| crystal | symmetry | system | method | remark | result | expt. |
|---|---|---|---|---|---|---|
| K3P | P63/mmc | +1.2% biaxial strain in the (0001) plane | DFT-r2SCAN | - | ε_⊥ (normal to the (0001) plane) -0.334 % | - |
| strontium copper oxide (SrCu2O3) | Pmmn, no. 59 | ε_[001] = -1%, uniaxial | MACE-MPA-0 (machine-learned potential) | - | cell volume per atom 14 Å³ per atom | - |
| K4OBrI | I4mm, no. 107 | - | DFT-HSE06 | - | ρ 2.656 g/cm³; average nearest-neighbor distance ⟨d_NN⟩ 2.856 Å; cell length a 5.253 Å; c lattice constant 17.19 Å; average K-site bond length (first coordination sphere) 2.608 Å | - |
| MgMn4Se2Te3 | I-4m2, no. 119 | - | DFT-HSE06 | - | ΔH_f -0.9 eV atom⁻¹ | - |
| Co5Al4Ge | P4/mmm | -0.5% uniaxial strain along [001] | DFT-r2SCAN | - | near-Fermi-level density of states (DOS, window half-width ≈ 0.2 eV) 0.344 states/eV per atom; spin polarisation of the electronic states near the Fermi level 34.66 %; largest single-site spin moment (m_max) 0.751 μB; total energy per atom referenced to zero strain 0.228 meV atom⁻¹; uniaxial tensile stress (negative in compression) -1.163 GPa | - |
| β-divanadium nitride | - | - | DFT-HSE06 | - | near-Fermi-level density of states (DOS, window half-width ≈ 0.4 eV) 0.374 states/eV per atom; highest phonon frequency at q = 0 for the cell used in the calculation 699.1 1/cm | - |
| hexagonal strontium aluminate | P6_322, no. 182 | - | DFT-r2SCAN | - | electron band mass 0.45 mₑ | - |
| cesium molybdenum bromide (Cs2MoBr6) | Fm-3m, no. 225 | - | SCAN | - | net magnetic moment μ 0.2 Bohr magnetons per atom | - |
| magnesium zinc oxide (MgZn2O3) | P-3m1, no. 164 | - | DFT-PBEsol | - | bulk elastic modulus 178 GPa | - |
| Mg2GeO4 | Fd-3m | - | DFT-HSE06 | - | cell volume per atom 10 Å³ per atom | volume = 10.01 Å³/atom (diffraction) |
| lead fluoride (PbF3) | Fm-3m, no. 225 | at the lattice parameters of SnF3 | DFT-PBEsol | without LO-TO splitting | top zone-centre optical mode 506 1/cm | - |
| Na2GeN2 | I4/mmm, no. 139 | +1.5% biaxial strain parallel to (100), zero out-of-plane strain | DFT-r2SCAN | - | lowest ω_opt(Γ) (< 0 if imaginary) 105.5 1/cm | - |